First-principles data

compound; symmetry; lab value; functional; remark; highest zone-center phonon [cm⁻¹]
intermetallic CrCd3; Pm-3m; -; WC; "not the ground state; without LO-TO splitting"; 172
C6H6N2OS2; P21; -; rVV10; without LO-TO splitting; 3406
intermetallic CoAu6In2; C2/m; -; SevenNet-l3i5 (machine-learned potential); "doubtful: it relaxed to a cell whose proportions differ from the given one's by over 8%; without LO-TO splitting"; 147
LiRhSi2; P4/nmm; -; SevenNet-l3i5 (machine-learned potential); without LO-TO splitting; 393
intermetallic CaAuLi3; I4mm; -; MACE-MPA-0 (machine-learned potential); without LO-TO splitting; 339
O8 P2 Sr1 Zr1; P-3m1; -; MACE-MPA-0+D3(BJ) (machine-learned potential); without LO-TO splitting; 1139
barium cobalt potassium nitride Ba2CoKN; P4/mmm; -; PET-OMat-S (machine-learned potential); without LO-TO splitting; 592
Ge1 Mn1 O8 Sb2; Cmmm; -; SevenNet-l3i5 (machine-learned potential); "not the ground state; without LO-TO splitting"; 691
Ba1 Cr1 O6 P1; P312; -; PBEsol; without LO-TO splitting; 764
niobium molybdenum selenide NbMoSe4; Cmm2; -; GFN1-xTB (tight binding); "doubtful: it relaxed to a cell whose proportions differ from the given one's by over 8%; without LO-TO splitting"; 278
tin zinc fluoride SnZn2F6; P-62m; -; SevenNet-0 (machine-learned potential); without LO-TO splitting; 417
Cl6 Ge1 Sr1; R-3m; -; SOGGA; "doubtful: it relaxed to a cell whose proportions differ from the given one's by over 8%; without LO-TO splitting"; 306
intermetallic TaNb2W4Ti; R-3m; -; PBEsol; without LO-TO splitting; 271
intermetallic RuNi3Al4; P4/mmm; -; MACE-MPA-0 (machine-learned potential); without LO-TO splitting; 352
wurtzite cadmium oxide; -; CdO (rocksalt, Fm-3m): highest zone-centre phonon 262 cm⁻¹ (infrared measurements); AM05; without LO-TO splitting; 432
In4 P1 S4 Sb3; Cm; -; PET-OMAD-S (machine-learned potential); without LO-TO splitting; 308